| Formula | Space group | System | Theory | Remark | Result | lab value |
|---|---|---|---|---|---|---|
| PbZnSSe | P3m1 | +3% uniaxial strain along [0001], other dimensions held | LDA | - | calculated smallest direct gap 0.443 eV | - |
| ScGa2AlO6 | #8 | biaxially strained by +0.75% in the (100) plane | MACE-MPA-0 (machine-learned potential) | - | energy relative to the unstrained cell 0.813 meV/atom; mean in-plane stress, positive in tension 1.560 GPa | - |
| rock-salt InAs | Fm-3m | - | PBE | without LO-TO splitting | highest zone-center phonon frequency 109 cm⁻¹ | InAs (F-43m): highest zone-centre phonon 215 cm⁻¹ (polycrystal, far-infrared reflectivity) |
| calcio-olivine (calcium orthosilicate) | - | biaxially strained by -4.5% in the (001) plane | PBEsol | - | hole mass (harmonic mean over directions) 3.046 m_e; energy relative to the unstrained cell 30.90 meV/atom; mean in-plane stress, positive in tension -8.225 GPa | - |
| Y3Sc2Al2N7 | #160 | biaxially strained by -1.5% in the (0001) plane | PET-OMat-S (machine-learned potential) | - | energy relative to the unstrained cell 7.275 meV/atom; mean in-plane stress, positive in tension -6.645 GPa | - |
| AuTe2Cl | #63 | P = 0.5 GPa | PBE | - | calculated band gap 0.0 eV | - |
| CuAsF4 | #65 | - | PBEsol | - | lattice constant a 6.731 Å; lattice constant b 7.101 Å; lattice constant c 3.333 Å; density 4.471 g/cm³; mean distance to the nearest neighbour 2.082 Å; shortest distance from As to its first shell of neighbours 2.017 Å | - |
| ordered Ta0.5Nb0.5Co3 | #123 | biaxially strained by +2.4% in the (100) plane | PBE | - | density of states within about 0.2 eV of the Fermi level 1.124 states/eV per atom; energy relative to the unstrained cell 15.08 meV/atom; mean in-plane stress, positive in tension 8.064 GPa | - |
| ordered Ga0.5Al0.5As | #156 | P3m1 atomic arrangement with 50% mixed pairs | HSEsol | doubtful: it includes the strain energy of another functional's geometry | energy relative to the P3m1 order with 33% unlike pairs 0.765 meV/atom | - |
| trigonal elemental selenium | - | biaxially strained by +0.8% in the (0001) plane | optB88-vdW | without LO-TO splitting | highest zone-center phonon frequency 198 cm⁻¹ | unstrained Se (P3221): highest zone-centre phonon 237 cm⁻¹ (Raman-active A1 mode) |
| In4Ga3AlN8 | P-4 | - | PET-MAD-S 1.6 (machine-learned potential) | - | bulk modulus 164 GPa | - |
| RbCdBr3 | Pm-3m | - | SevenNet-0 (machine-learned potential) | without LO-TO splitting | highest zone-center phonon frequency 135 cm⁻¹ | - |
| CuAu-ordered InGaSb2 | P-4m2 | - | LAK | - | energy relative to the P3m1 structure -18.23 meV/atom | - |
| CuFeHf2O6 | #146 | - | PBE | - | largest spin moment on one atom 3.722 μB | - |
| MnSbSe2I | #12 | (001) biaxial strain, ε_∥ = +4.5%, ε_⊥ = 0 | PBE | - | net magnetic moment 1.0 μB per atom | - |
| beta-Fe2PO5 | - | biaxially strained by +2% in the (001) plane | PBEsol | - | density of states within about 0.4 eV of the Fermi level 0.330 states/eV per atom; largest spin moment on one atom 3.713 μB; mean in-plane stress, positive in tension 5.693 GPa | unstrained Fe2PO5 (Pnma): ordered moment 4.22 μB (for Fe, the larger of two iron sites, at 12.1 K) |